Computed values

1. GdYPt2Sn2 (space group R3m): LAK largest single-site spin moment (m_max) 6.912 μB
2. cubic Na2S, +1% biaxial strain in the (001) plane, other dimensions held: GGA-PBE calculated Eg (direct) 2.381 eV
3. LiScN2F2 (space group P2_1/c): GGA-PBEsol atomic volume 11.5 Å3/atom
4. Pb2TeSeO6 (space group Pm): GGA-PBE calculated Eg (direct) 2.613 eV
5. cubic perovskite PbSnO3: HSE06@PBE calculated Eg 3.08 eV; vs experiment: PbSnO3 (Fd-3m): band gap 2.8 eV (powder, UV-vis diffuse reflectance)
6. Mg2PdZn (space group P4/mmm): DFT-LDA density of states within about 0.2 eV of the Fermi energy 0.289 states/eV per atom
7. SiPb (space group F-43m): SevenNet-l3i5 (machine-learned potential) Voigt–Reuss–Hill shear modulus 14.96 GPa, polycrystalline Young's modulus (Hill) 41.44 GPa, ΔE relative to I-4m2 -93.29 meV/atom, Poisson's ratio (Voigt–Reuss–Hill average) 0.385, speed of sound (longitudinal, polycrystalline) 3.619 km s⁻¹, aggregate shear-wave velocity VS 1.567 km s⁻¹
8. YGaN2 (space group P3m1), on the lattice of InGaN2: HSE calculated Eg (direct) 2.801 eV
9. Mg2Ge (space group Fm-3m), on the lattice of Mg2Sn: r²SCAN average nearest-neighbor distance 2.922 Å, mean Ge-site bond distance (CN = 8) 2.922 Å
10. Al4AsP3 (space group P-43m), on the lattice of Ga4AsP3: GGA-PBE calculated Eg 1.31 eV
11. Rb6BiAs (space group P4/mmm): GGA-PBE density 3.763 g/cm3, average nearest-neighbor distance 3.824 Å, length of lattice vector a 6.266 Å, unit-cell parameter c 8.954 Å, average distance from the Rb site to the atoms in its nearest-neighbour shell 4.080 Å
12. CoNiSn (space group P3m1): GGA-PBEsol net spin moment 0.18 μB/atom
13. CuGaI4 (space group I-4): GGA-PBE (remark: doubtful) reciprocal of the direction-averaged inverse hole effective mass 1.482 m_0
14. CsNaHI (space group P4mm): r²SCAN lowest zone-center optical phonon frequency (negative if imaginary) 32.75 1/cm
15. Hf4AuAgAl6 (space group C2/m), -2% biaxial strain in the (001) plane: GGA-PBEsol length of lattice vector a 8.815 Å, lattice parameter b 5.181 Å, unit-cell parameter c 9.232 Å, density 9.845 g/cm3, average nearest-neighbor distance 2.715 Å, d_min(Ag–first shell) 2.556 Å
16. rock-salt YSb: revTPSS density of states within about 0.2 eV of the Fermi energy 0.145 states/eV per atom, Voigt–Reuss–Hill shear modulus 37.58 GPa, polycrystalline Young's modulus (Hill) 93.90 GPa, elastic stiffness constant C11 159.0 GPa, elastic stiffness constant C12 14.12 GPa, elastic stiffness constant C44 23.44 GPa
17. GaCl3, two-dimensional structure: HSE E_vac − E_CBM 3.65 eV
18. Al3ScN4 (space group P-43m): SevenNet-l3i5 (machine-learned potential) ΔEf -1.41 eV atom⁻¹
19. K3Re2OBr10 (space group I4/mmm), -1% uniaxial strain along [001]: GGA-PBE net spin moment 0.18 μB/atom
20. diamond cubic Si (space group Fd-3m): GFN1-xTB (tight binding) estimated Vickers hardness (empirical correlation) 7.110 GPa, speed of sound (longitudinal, polycrystalline) 8.319 km s⁻¹, aggregate shear-wave velocity VS 4.711 km s⁻¹, θD from the mean sound velocity 556.8 K; vs experiment: Knoop hardness 1150 kgf/mm², or 11.28 GPa (diamond, 300 K), longitudinal speed of sound 9 km/s (anisotropic), transverse speed of sound 5.4 km/s, Debye temperature 640 K
21. TaWSe4, two-dimensional structure, +2.4% uniaxial strain along a shortest lattice vector: GGA-PBE work function φ 5.31 eV
22. YTlGe (space group Cmcm): SCAN density of states within about 0.2 eV of the Fermi energy 0.508 states/eV per atom
23. HfPd2Te4Se2 (space group P3m1), +0.8% biaxial strain in the (0001) plane: DFT-LDA calculated Eg 0.00 eV
24. beta-CrPO4 (space group Cmcm), -1.5% biaxial strain in the (001) plane: PBE0 (remark: not the ground state) calculated Eg 4.42 eV